orthorhombic LiTlPbO₄ (space group Imma) / HSE06 / theoretical minimum direct energy gap 1.97 eV
tetragonal vanadium(V) oxide (space group P4/n) / r²SCAN+U / theoretical minimum direct energy gap 1.63 eV [experiment: V2O5 (Pmmn): smallest direct gap 2.3 eV (powder, diffuse reflectance)]